First-principles data

| Formula | Space group | System | experiment | Method | Remark | Result |
|---|---|---|---|---|---|---|
| Al6BaGe2 | P4/mmm | wavelength: 532, thickness: 10 | - | PBEsol, for the best-conducting or the mean polarisation | - | energy of the lowest-lying plasmon mode for the most conducting or the mean polarization 12.56 eV |
| ScCuTe2 | P63mc | - | - | HSE06 | - | magnetic moment 0.00 μB/atom |
| RhThSb | Pnma | - | - | r²SCAN+rVV10 | - | density 10.73 g/cm3; E_coh per atom 6.07 eV per atom; DOS at the Fermi level 0.049 per eV per atom |
| AuMg2Li | P63/mmc | - | - | r²SCAN, for the best-conducting or the mean polarisation | - | energy of the lowest-lying plasmon mode for the most conducting or the mean polarization 8.66 eV |
| CuYOS | Cmme | - | - | r²SCAN+D4 | - | ΔE vs. competing phases 65 meV/atom |
| Cd2CuLuSe4 | R3m | - | - | derived from HSE06 and from r²SCAN's bands fitted to HSE06's (with spin-orbit coupling) | - | calculated band gap in the presence of spin-orbit coupling 1.50 eV |
| Tb4MgO4Cl6 | P-3m1 | - | - | r2SCAN | - | density 4.95 g/cm3; ΔE vs. competing phases 5 meV/atom |
| Bi4Re2O13 | P21 | - | - | r2SCAN | - | density 7.46 g/cm3; ΔE vs. competing phases 10 meV/atom; E_coh per atom 4.77 eV per atom |
| AlRuLa2Si | Imm2 | - | - | r2SCAN | - | magnetic moment 0.00 μB/atom |
| HfSiO | P4/nmm | - | - | r2SCAN | - | ΔEf -1.83 eV per atom |
| SnLaI5 | Cmcm | - | - | r²SCAN+rVV10 | - | magnetic moment 0.00 μB/atom |
| silver iodide (AgI) | Pc | - | - | r²SCAN+D4 | or more | maximum eigenvalue of the hole effective-mass tensor 50 m₀ |
| niobium dioxide bromide (NbO2Br) | P4/nmm | - | - | r²SCAN+rVV10 | or more | m*e along the heaviest axis 50 m₀; maximum eigenvalue of the hole effective-mass tensor 50 m₀ |
| BaGeH | Cmcm | - | - | r²SCAN+rVV10, from the optical spectrum | - | ħω_p (Drude) 3.01 eV |
| In2Ba3N4 | C2/c | - | - | HSE06, on the structure from r²SCAN | - | optical dielectric constant ε∞ calculated with HSE06 6.51 |
| GaSnO4B | Pmn21 | gap: G0W0 | - | the Bethe-Salpeter equation (on r²SCAN's bands, from G0W0's gap) | - | calculated first bright exciton energy (based on the G0W0 gap) 4.19 eV |
| ScCoCa3O6 | R-3c | - | - | r2SCAN | - | volume 11.5 Å³/atom |
| CuMg2CaLi6 | R-3m | - | - | r2SCAN | - | density 1.51 g/cm3; ΔE vs. competing phases 65 meV/atom; E_coh per atom 1.87 eV per atom; DOS at the Fermi level 0.45 per eV per atom |
| Pt2ErB2C | I4/mmm | - | - | r2SCAN | - | ΔEf -0.68 eV per atom |
| Y4SiS3 | I4/mmm | - | - | linear response in PBEsol | - | λe-ph 0.30 |
| actinium oxide (Ac2O3) | P-3m1 | - | volume = 18.16 Å³/atom (diffraction) | r²SCAN+rVV10 | - | volume 18.1 Å³/atom |
| Rb2Te3 | Pnma | - | - | r²SCAN+rVV10 | - | ΔEf -0.87 eV per atom |
| SnTl2O3 | Pnma | - | - | r²SCAN+rVV10 | - | density 9.38 g/cm3; ΔE vs. competing phases -29 meV/atom; E_coh per atom 4.13 eV per atom |
| Zr2CTe2 | P-3m1 | - | - | r²SCAN+rVV10, from the optical spectrum | - | ħω_p (Drude) 3.67 eV |
| InNi4Tm | F-43m | - | - | r2SCAN | - | density 10.33 g/cm3; ΔE vs. competing phases -44 meV/atom; DOS at the Fermi level 0.74 per eV per atom |
| SrRa3 | Pm-3m | - | - | isotropic Eliashberg theory in PBEsol | - | isotropic Migdal–Eliashberg critical temperature 0.0 K |
| GaCu2Zr2 | P4/mbm | - | - | r2SCAN | - | magnetic moment 0.00 μB/atom |
| arsenopyrite-type RuSbTe | - | - | - | r²SCAN+rVV10 | - | ΔEf -0.37 eV per atom |
| rhombohedral perovskite lanthanum gallate | - | - | - | r2SCAN | - | DOS effective mass of electrons mde 0.49 m₀; smallest principal value of the conduction-band effective mass tensor 0.38 m₀; m*e along the heaviest axis 0.57 m₀; interband spacing to the next-higher band at the electron band edge 0.48 eV; hole density-of-states effective mass 7.75 m₀; minimum eigenvalue of the hole effective-mass tensor 0.94 m₀ |
| Ga3PdSr | Cmcm | - | - | r2SCAN | - | flat-surface absorptance averaged over the solar spectrum 38 %; −Re(ε)/Im(ε) at a wavelength of 633 nm 0.44; power reflection coefficient at 633 nm 64 %; light transmittance τv of a layer of thickness 10 nm under daylight illumination 27 %; absolute reflectance anisotropy between polarizations at 633 nm 8 points; imaginary part of the interband dielectric function averaged over 800–2500 nm 42.1 |
| TaB | Pnma | - | - | PBEsol | - | PBEsol (∂P/∂T)_V at 300 K 4.32 MPa/K |
| barium antimonate (BaSb2O6) | P-31m | - | - | a calculation of effective masses (r²SCAN on HSE06's structure, without spin-orbit coupling) | - | mean hole effective mass mh* 4.42 m₀; DOS effective mass of electrons mde 0.45 m₀; smallest principal value of the conduction-band effective mass tensor 0.40 m₀; m*e along the heaviest axis 0.60 m₀; interband spacing to the next-higher band at the electron band edge 2.91 eV; hole density-of-states effective mass 14.67 m₀ |